Compound	Symmetry	System	lab value	Functional	Remark	Result
wurtzite GaN	P63mc	-0.75% biaxial strain in the (0001) plane	GaN (P63mc): thermal conductivity = 2 W/(cm K), or 200 W/(m K) (single crystal, 1e+18 carriers per cm³, in the basal plane, 298 K, n-type, laser flash), thermal conductivity = 2 W/(cm K), or 200 W/(m K) (single crystal, 1e+18 carriers per cm³, along c, 298 K, n-type, laser flash); unstrained GaN (P63mc): thermal conductivity = 2 W/(cm K) (300 K)	PET-MAD-S 1.6 (machine-learned potential)	-	mean lattice thermal conductivity at 300 K 222.7 W/(m K); lattice thermal conductivity across the c axis at 300 K 224.6 W/(m K); lattice thermal conductivity along the c axis at 300 K 219.1 W/(m K); mean lattice thermal conductivity at 300 K with a single isotope of each element 303.3 W/(m K)
zircon-type HfSiO₄	-	-	thermal conductivity = 11 W/(m K) (polycrystal, 295 K), thermal conductivity = 13.3 W/(m K) (polycrystal, 97.6% dense, 303 K, laser flash and hot disk)	PET-OMat-S (machine-learned potential)	-	mean lattice thermal conductivity at 300 K 16.34 W/(m K); lattice thermal conductivity across the c axis at 300 K 14.87 W/(m K); lattice thermal conductivity along the c axis at 300 K 19.29 W/(m K); mean lattice thermal conductivity at 300 K with a single isotope of each element 16.45 W/(m K)
perovskite KZnF₃	Pm3̄m, No. 221	-	bulk modulus = 79.97 GPa (cubic perovskite, 295 K, adiabatic, from single-crystal elastic constants, ultrasonic pulse)	PBEsol	-	bulk modulus 81 GPa
BeZn3S4	P-43m	-	-	PBEsol	-	birefringence (extraordinary less ordinary index) 0.000
graphite (C)	P63/mmc	+1.2% biaxial strain in the (0001) plane	-	GFN1-xTB (tight binding)	-	energy relative to the unstrained cell 11.14 meV/atom; mean in-plane stress, positive in tension 16.93 GPa
2H-SiC	-	+1.5% shear strain between [0001] and [11-20]	unstrained SiC (phase not stated): hole mass = 1 m_e (mean value)	RPBE	-	hole mass (harmonic mean over directions) 0.668 m_e; energy relative to the unstrained cell 1.129 meV/atom; shear stress 2.259 GPa
tetragonal ordered Si₀.₅Ge₀.₂₅Sn₀.₂₅	P4̄m2, No. 115	-1.5% biaxial strain in the (001) plane, other dimensions held	-	GFN1-xTB (tight binding)	-	energy relative to the unstrained cell 5.819 meV/atom; mean in-plane stress, positive in tension -2.537 GPa
rock-salt MgSe	Fm-3m	-	MgSe (zincblende, F-43m): band gap = 4.0 eV	GW (G0W0 from PBEsol)	-	computed smallest direct gap 3.856 eV
cubic RuPd₃	Pm3̄m, No. 221	-	-	PBE	-	longitudinal speed of sound in a polycrystal 5.180 km/s; transverse speed of sound in a polycrystal 2.694 km/s; elastic Debye temperature 365.0 K
CdSb2O6	P-31m	on the lattice of PbSb2O6	-	PBEsol	doubtful	hole mass (harmonic mean over directions) 5.560 m_e
cubic ScMg	Pm3̄m, No. 221	on the lattice of ScAg	-	r2SCAN	-	electron-phonon coupling constant λ 0.334; electrons' mean free path at 300 K 4.713 nm
hexagonal AlRhCu₆	P6̄m2, No. 187	-	-	LDA (VWN)	-	density of states within about 0.2 eV of the Fermi level 0.368 states/eV per atom
tetragonal PdNiSi₄	P4/mmm, No. 123	-	-	PBEsol	-	density of states within about 0.2 eV of the Fermi level 0.326 states/eV per atom; Drude plasma energy (mean over directions) 5.511 eV; Drude plasma energy (in the basal plane) 5.341 eV; Drude plasma energy (along c) 5.835 eV; resistivity times mean free path, ρλ (mean over directions) 12.64 10⁻¹⁶ Ω m²; resistivity times mean free path, ρλ (in the basal plane) 13.78 10⁻¹⁶ Ω m²
rhombohedral AlBN₂	R3m, No. 160	-	-	PBE0@PBE	-	computed smallest direct gap 6.026 eV
AgAl3	P4/mmm	-	-	PBEsol	-	volume 16 Å³/atom
trigonal PdAuSiSb	P3m1, No. 156	-	-	r2SCAN	-	formation energy -0.1 eV/atom
cubic KMgH₃	Pm3̄m, No. 221	-2.25% uniaxial strain along [111]	-	PBEsol	-	longitudinal speed of sound in a polycrystal 6.954 km/s; transverse speed of sound in a polycrystal 4.439 km/s; elastic Debye temperature 629.4 K
cubic Cu	Fm3̄m, No. 225	-	a = 3.615 Å (ccp), density = 8.96 g/cm³ (cubic, 298 K)	PBEsol	-	lattice constant a 3.563 Å; density 9.333 g/cm³; mean distance to the nearest neighbour 2.519 Å; shortest distance from Cu to its first shell of neighbours 2.519 Å; longest distance from Cu to its first shell of neighbours 2.519 Å
2H-SnS₂	-	-1% biaxial strain in the (0001) plane	-	PBE+D3(BJ)	doubtful	strain normal to the (0001) plane 1.055 %
xenotime YPO4	I41/amd	-	a = 6.885, c = 5.982 Å, density = 4.277 g/cm³ (xenotime, X-ray cell)	PBEsol	-	lattice constant a 6.883 Å; lattice constant c 6.006 Å; density 4.292 g/cm³; mean distance to the nearest neighbour 1.673 Å; mean distance from Y to its 8 nearest neighbours 2.331 Å
zinc-blende CdTe	F-43m	+3.6% biaxial strain in the (001) plane	unstrained CdTe (cubic, F-43m): band gap = 1.44 eV (direct)	r2SCAN	-	computed band gap 0.9 eV
tetragonal TiTaAl₂	P4/mmm, No. 123	-	-	PBEsol	-	elastic constant C13 98.87 GPa; elastic constant C33 208.4 GPa; elastic constant C44 121.7 GPa; Drude plasma energy (mean over directions) 5.192 eV; Drude plasma energy (in the basal plane) 5.107 eV; Drude plasma energy (along c) 5.357 eV
tetragonal PbSe₂	P4₂/mnm, No. 136	-	-	PBEsol	-	lowest optical phonon at the zone centre (negative if imaginary) -73.19 cm⁻¹
tetragonal ordered Mg₀.₅Hg₀.₅S	P4̄m2, No. 115	-3% uniaxial strain along [001]	-	PBEsol	-	mean transverse strain 1.207 %